Computed values

Crystal; Symmetry; Case; Method; Remark; Result; measured
P (elemental phosphorus); -; substitutional Sb dopant (Sb_P) in a sheet, in-plane strain ε_xx = ε_yy = +0.8%, 6.25% Sb; PBE+D3; doubtful; ionization energy 4.8 eV; -
alpha-SnSe; Pnma; sheet, 3 layers; DFT (LDA); -; conduction band minimum below the vacuum level 3.9 eV; SnSe (orthorhombic (GeS-type, Pnma)): electron affinity 4.03 eV ((100) face, photoemission plus optical absorption)
half-Heusler titanium cobalt antimonide; -; neutral vacancy on the Co sublattice (V_Co), 24-atom supercell; DFT-PBE; doubtful: the moment doesn't fit the electron count, so bands are partly filled on this k-mesh; "cell spin magnetic moment 0.755 μ_B; highest spin moment of any atom 0.124 μ_B"; -
Al4TeSeS2; P3m1; Si atom occupying an Al lattice site (Si_Al) (site 3 of 4), 1 of 16 replaced; PBE+rVV10L; doubtful: it includes the strain energy of another functional's geometry; substitution energy 1.9 eV; -
Co23B6; Fm-3m; neutral B vacancy, 29-atom cell; DFT-PBEsol; -; "average outward displacement of the defect's nearest neighbors -0.049 angstrom; maximum host-atom displacement Δr_max 0.060 angstrom"; -
HfZrGeSiO8; I-4; -; DFT-PBE; doubtful; c-axis lattice parameter 10.61 angstrom; -
Sb4Se2STe3; P1; -; HSE06+D3(BJ); doubtful: it includes the strain energy of another functional's geometry; ΔE_mix vs. P1 Sb4S3Te3 and P1 Sb4Se3Te3 1.127 meV per atom; -
SnSi; P6_3mc; -; LAK; -; highest Γ-point phonon frequency of the simulation cell 348.2 cm⁻¹; -
delafossite silver chromium dioxide; R-3m; -; DFT-PBE; not the ground state; magnetization M 0.8 μ_B/atom; -
BN (boron nitride); P-6m2; freestanding sheet, thickness of 2 layers; rev-vdW-DF2; doubtful: differences from other cells or methods may come from unequal k-meshes, smearings or other settings; calculated band gap 4.3 eV; BN (P-6m2): optical gap 6.1 eV (film, 1 layer, 10 K, deep-UV reflectance and photoluminescence)
VCoSi; F-43m; neutral Co-on-V antisite, 24-atom cell, from the pure elements; WC; doubtful: it includes the strain energy of another functional's geometry; E_f 2.5 eV; -
LaAlGe (lanthanum aluminum germanide); I4_1md; -; MACE-MPA-0 (machine-learned potential); -; ΔH_f -0.7 eV/atom; -
PbSnO2; Pmm2; -; DFT-HSE06; -; calculated band gap 0.9 eV; -
InGa3P2As2; Pmm2; neutral vacancy on the P sublattice (V_P) (next to 2 Ga and 2 In), in-plane biaxial strain of +1%, (001)-oriented ({001} in the tetragonal setting), supercell size 32 atoms; DFT-PBE; -; "calculated largest gap near E_F 0.376 eV; calculated energy of the lowest unoccupied state relative to the highest occupied state 0.000 eV"; -
AlB2-type NbB2; P6/mmm; under +1.2% of biaxial strain in the (0001) plane; AM05; -; DOS within ~0.4 eV of E_F 0.326 states/eV per atom; -
PdSeS; Pca2_1; -; vdW-DF-C09; -; calculated energy of the lowest unoccupied state relative to the highest occupied state 0.000 eV; -
Pb2SSe; R-3m; Te atom occupying a Se lattice site (Te_Se), 1 of 7 replaced; DFT-PBEsol; -; substitution energy 0.5 eV; -
In2GaSe2S; Cm; -; PBE+D3(BJ); -; m_h* (harmonic average over directions) 0.215 m₀; -
BeHg2Zn2Te5(11-20) slab; R3m; film 4.4 angstroms in thickness; DFT-PBE; -; conduction band minimum below the vacuum level 3.6 eV; -
ZrTe2 (zirconium(IV) telluride); P-3m1; biaxially strained by -0.75% in the (0001) plane; DFT-PBEsol; -; DOS within ~0.4 eV of E_F 0.368 states/eV per atom; -
LaAuAl3; I4mm; (100) surface, 8.7 Å film; DFT-PBEsol; -; DOS within ~0.2 eV of E_F 0.654 states/eV per atom; -
Ge2BiSbTe2Se3; Cm; -; mBJ; doubtful: so small a gap may close between the k-points; calculated band gap 0.1 eV; -
Li3Ga2; R-3m; (0001) surface, 13.8 Å film; DFT-PBE; -; DOS within ~0.2 eV of E_F 0.418 states/eV per atom; -
B11 TiCu(101) slab; -; film 13.8 angstroms in thickness; DFT-PBE; -; E_surf 2.1 J m-2; -
WVS3Te; Pmn2_1; freestanding sheet, 1-layer; optB88-vdW; -; calculated band gap 0.0 eV; -
VCrO2Cl2; Pmm2; sheet, 3 layers; rev-vdW-DF2; -; "mean NN distance 2.089 angstrom; geometric thickness (center to center of the outermost atoms) 20.69 angstrom; average spacing between adjacent layers 7.782 angstrom"; -
Sc4InN5; I4/mmm; -; DFT-r2SCAN; -; mean atomic volume 12 Å³ per atom; -
Ba4Se3S5; P1; -; DFT (LDA); -; ΔH_f -1.5 eV/atom; -
inverse Heusler Fe2NiSi(110) slab; -; film 3.9 angstroms in thickness; DFT-PBEsol; -; "DOS within ~0.2 eV of E_F 0.790 states/eV per atom; DOS spin polarization near E_F -22.97 %; highest spin moment of any atom 2.785 μ_B"; -
Ba2ZrPbO6; Fm-3m; Sr atom occupying a Ba lattice site (Sr_Ba), 1 of 8 replaced; DFT-r2SCAN; doubtful: it includes the strain energy of another functional's geometry; substitution energy 0.3 eV; -
beta-InSe; P63/mmc; Pb substituting for In, 25% Pb; PBE+D3(BJ); -; unit cell dimension a 4.029 angstrom; -
Cd2SSe; R-3m; (11-20) surface, 4.0 Å film; DFT-PBE; -; calculated min. direct gap 1.062 eV; -